Simulation summary

Mg2Ga2O5 [P21/m] / SevenNet-l3i5+D3(BJ) (machine-learned potential) (remark: without LO-TO splitting) / top zone-centre optical mode 767 cm-1
LiGaS2 [P-4m2] / revPBE / calculated electronic band gap 2.33 eV; vs experiment: LiGaS2 (orthorhombic Pna21): band gap = 4.15 eV (single crystal, optical absorption)
cuprite copper(I) oxide / HSE06 / calculated electronic band gap 2.08 eV; vs experiment: band gap = 2.1 eV (298 K)
monoclinic TiGe3O8 [C2/m, #12] / mBJ / direction-averaged hole mass mh (harmonic mean) 1.661 m₀
hexagonal GaVP [P-62m, #189] / MACE-MPA-0 (machine-learned potential) / wavenumber of the lowest-lying optical phonon at the Brillouin zone centre (negative if imaginary) 88.07 cm-1
tetragonal Ge2SnTiO6 [P4mm, #99] / PBEsol (remark: without LO-TO splitting) / top zone-centre optical mode 868 cm-1
orthorhombic CuCaOS [Pmmm, #47], at a pressure of 15 GPa / PBE / V/N 14.2 Å³/atom
cubic Ti2MgO4 / r2SCAN (remark: doubtful) / vL (polycrystal) 7.967 km s⁻¹ / vt (polycrystal) 3.766 km s⁻¹ / Debye temperature (elastic) 569.1 K
orthorhombic Sb2GaPAs2 [Imm2, #44], at the lattice parameters of In2GaPAs2 / PBE+D3(BJ) / density of states within about 0.2 eV of the Fermi energy 0.454 states/eV per atom
TiSiO4 [Cmmm], on the lattice of SnSiO4 / PBEsol0 / calculated direct gap Eg,dir 3.313 eV
Zr3WRu2Si3 [Amm2], +0.5% biaxial strain in the (100) plane / PBEsol / maximum distance from Ru to its first-shell neighbors 3.030 Å / strain perpendicular to the (100) plane -0.554 %
cubic NiTi2 [Fd-3m, #227], +2.4% strain along [001], no Poisson relaxation / MEAM (force field) / energy relative to the unstrained structure 4.786 meV/atom / tension-positive uniaxial stress 4.176 GPa
trigonal NiCoTiSi6 [P3m1, #156] / PET-OMat-S (machine-learned potential) / V/N 14.2 Å³/atom
Cu2CoSnS4 [Fmm2] / PBEsol / V/N 18.6 Å³/atom; vs experiment: Cu2CoSnS4 (I-42m): volume = 19.63 Å³/atom (diffraction)
elpasolite cesium sodium yttrium chloride / r2SCAN / a 10.72 Å / density ρ 3.179 g/cm³ / mean distance to the closest neighbouring atom 2.871 Å / shortest Y–neighbor distance in the first coordination shell 2.626 Å / maximum distance from Y to its first-shell neighbors 2.626 Å; vs experiment: a = 10.74 Å (diffraction)
Hf2Mo2CN3 [R-3m] / PBEsol / calculated electronic band gap 0.00 eV
delafossite CoPdO2 [R-3m, #166], -1% axial strain in the [11-20] direction / PBEsol / a 2.813 Å / c 17.65 Å / density ρ 8.181 g/cm³ / mean distance to the closest neighbouring atom 1.906 Å / shortest O–neighbor distance in the first coordination shell 1.880 Å / maximum distance from O to its first-shell neighbors 1.982 Å; vs experiment: unstrained CoPdO2 (delafossite, R-3m): a = 2.83, c = 17.743 Å
cubic AlInLi2 [Fm-3m, #225] / PET-MAD-S 1.6 (machine-learned potential) / V/N 17.3 Å³/atom
tetragonal NiSnPF [P4/mmm, #123] / CHGNet 0.3.0 (machine-learned potential) / V/N 17.0 Å³/atom
Sr2HfRuO6 [I4/m] / HSEsol / maximum atom-resolved spin moment 1.548 Bohr magnetons
tetragonal In3Ta2 [P4/m, #83] / PET-OMat-S (machine-learned potential) / wavenumber of the lowest-lying optical phonon at the Brillouin zone centre (negative if imaginary) 51.66 cm-1
orthorhombic TaTiGe2Si2 [F222, #22], -2.25% axial strain in the [100] direction / r2SCAN / calculated electronic band gap 0.00 eV
orthorhombic Nb2Pd3Se8 [Pbam, #55], at a pressure of 6 GPa / PBE / calculated electronic band gap 0.24 eV
cubic SnPbBa2O6 [Fm-3m, #225] / PBE0 / calculated electronic band gap 1.05 eV